At the HSE06+D3(BJ) level, trigonal TaMo3Se7Te (space group P3m1, #156) shows a V/N of 19.7 Å³/atom.
According to DFT (r2SCAN), rhombohedral ZnSiN2 (space group R3m, #160) has a V/N of 10.5 Å³/atom.
According to PET-MAD-S 1.6 (machine-learned potential), LaCu2Al (space group R-3m) has a V/N of 19.6 Å³/atom.
At the hybrid DFT (HSE06) level, tetragonal Hg3Zn2Te5 (space group I-4m2, #119) (-2.4% [001] uniaxial strain) shows a V/N of 32.5 Å³/atom.
At the DFT-LDA level, beta-MoSi2 (space group P6222) shows a V/N of 13.0 Å³/atom. Experiment gives MoSi2 (I4/mmm) a volume of 13.42 Å³/atom (diffraction).
According to MACE-MPA-0+D3(BJ) (machine-learned potential), orthorhombic SrO2 (space group Immm, #71) (+1% [100] uniaxial strain) has a V/N of 15.4 Å³/atom. As measured, unstrained SrO2 (I4/mmm) has a volume of 13.76 Å³/atom (diffraction).
At the r2SCAN+D3(BJ)-ATM level, rhombohedral CsIO3 (space group R3m, #160) shows a V/N of 20.2 Å³/atom. As measured, it has a volume of 20.37 Å³/atom (296 K, diffraction).
According to HSE12, cubic NbCu3 (space group Pm-3m, #221) has a V/N of 14.0 Å³/atom.
At the DFT (r2SCAN) level, monoclinic CuCdInS3 (space group Cm, #8) shows a V/N of 22.6 Å³/atom.
At the CHGNet 0.3.0 (machine-learned potential) level, orthorhombic HgCd3Te4 (space group Amm2, #38) shows a V/N of 36.7 Å³/atom.
At the DFT (r2SCAN) level, rhombohedral Pb2SeTe (space group R-3m, #166) (-1.5% (0001) biaxial strain) shows a V/N of 31.6 Å³/atom.
At the DFT (r2SCAN) level, Ba3SrIn4N4 (space group I4mm) shows a V/N of 23.2 Å³/atom.